Calculated properties

| formula | symmetry | case | functional | enthalpy of formation [eV atom⁻¹] | observed |
|---|---|---|---|---|---|
| Nb₂AsS₁₀ | P2₁2₁2 | - | r2SCAN+rVV10 | -0.59 | - |
| Y₂Mo₀.₅Mn₁.₅O₇ | Fd3̄m | random mixed crystal | r2SCAN+U | -2.93 | - |
| Ge₀.₆₁₉Ti₀.₃₈₁O₂ | P4₂/mnm | random mixed crystal | r2SCAN | -2.37 | - |
| ZnTi₆N₄ | Cmcm | - | r2SCAN | -1.53 | - |
| Nb₂CSe₂ | R3̄m | - | r2SCAN+rVV10 | -0.92 | - |
| Nb₃TeI₄Cl₃ | P3m1 | - | r2SCAN+rVV10 | -1.05 | - |
| Hf₀.₈₇₅V₀.₁₂₅O₂ | P2₁/c | random mixed crystal | r2SCAN | -3.62 | - |
| bismuth selenobromide | P6₃mc | - | r2SCAN+rVV10 | -0.63 | - |
| barium orthotitanate | P2₁/c | - | r2SCAN | -3.29 | formation enthalpy = -2243 kJ/mol |
| Pb₀.₁₁₁Mg₀.₈₈₉Se | Fm3̄m | random mixed crystal | r2SCAN+rVV10 | -1.35 | - |
| Ni₀.₇₅Fe₂.₂₅P | I4̄ | random mixed crystal | r2SCAN | -0.29 | - |
| Zn0.75Cu0.25O | P63mc | random alloy | r2SCAN | -1.33 | - |
| B-type scandia | - | - | r2SCAN | -3.79 | Sc2O3 (Ia-3): formation enthalpy = -3.95 eV/atom (298 K) |
| LaCu₀.₃₇₅Al₀.₆₂₅O₃ | R3̄c | random mixed crystal | r2SCAN | -3.09 | - |
| BaSc2O4 | C2/c | - | r2SCAN | -3.60 | - |
| Mo₀.₂₅Ta₀.₇₅Se₂ | P6₃/mmc | random mixed crystal | r2SCAN+rVV10 | -0.89 | - |
| La₃MnGaS₇ | P6₃ | - | r2SCAN | -1.97 | - |
| Sr3(BO3)P | P63/mmc | - | r2SCAN | -2.57 | - |
| RbTi₂Br₉ | P2/c | - | r2SCAN+rVV10 | -1.47 | - |
| La₂NiPt₀.₅Mn₀.₅O₆ | P2₁/c | random mixed crystal | r2SCAN+U | -2.65 | - |
| Fe₂O(BO₃) warwickite | P2₁/c | - | r2SCAN+U | -1.99 | - |
| ScCo₀.₅Pt₀.₅Si | Pnma | random mixed crystal | r2SCAN | -1.01 | - |
| beta-Zr₂N₂S | - | - | r2SCAN | -1.98 | - |
| Ba₂Cu₂Si | R3̄m | - | r2SCAN+rVV10 | -0.21 | - |